Simulation summary

Calculations on rock-salt BaSe [Fm-3m] with rev-vdW-DF2 yield a calculated energy band gap of 2.05 eV. In experiments on it, the band gap is 3.58 eV.